{"formula": "BaCoF₅", "sg": "No. 4", "xc": "r2SCAN", "volume [Å³/atom]": 13.2}
{"formula": "HBr₂", "sg": "No. 14", "xc": "r²SCAN+rVV10", "volume [Å³/atom]": 24.9}
{"formula": "Co(IO₃)₃", "sg": "No. 173", "xc": "r²SCAN+rVV10", "volume [Å³/atom]": 13.5}
{"formula": "Zr2Fe3Ni9P7", "sg": "P-6", "xc": "PBEsol", "volume [Å³/atom]": 11.5}
{"formula": "KSi₂BO₆", "sg": "No. 1", "xc": "PBEsol", "volume [Å³/atom]": 12.5, "expt.": "KSi2BO6 (P212121): volume 12.23 Å³/atom (diffraction)"}
{"formula": "YCr₃Ti₄O₁₂", "sg": "No. 204", "xc": "r²SCAN+U", "volume [Å³/atom]": 10.5}
{"formula": "YPdAu4", "sg": "R3m", "xc": "r2SCAN", "volume [Å³/atom]": 18.9}
{"formula": "ScCrB₄", "sg": "No. 65", "xc": "PBE", "volume [Å³/atom]": 9.0}
{"formula": "Rb₂Ba₂Ir₂O₉", "sg": "No. 164", "xc": "r2SCAN", "volume [Å³/atom]": 15.7}
{"formula": "Rb₂K₂O(O₂)", "sg": "No. 12", "xc": "r²SCAN+rVV10", "volume [Å³/atom]": 21.8}
{"formula": "ZrNbI₄Br", "sg": "No. 2", "xc": "r²SCAN+D4", "volume [Å³/atom]": 33.4}
{"formula": "NbCoSi", "sg": "Pnma", "xc": "r2SCAN", "volume [Å³/atom]": 13.2}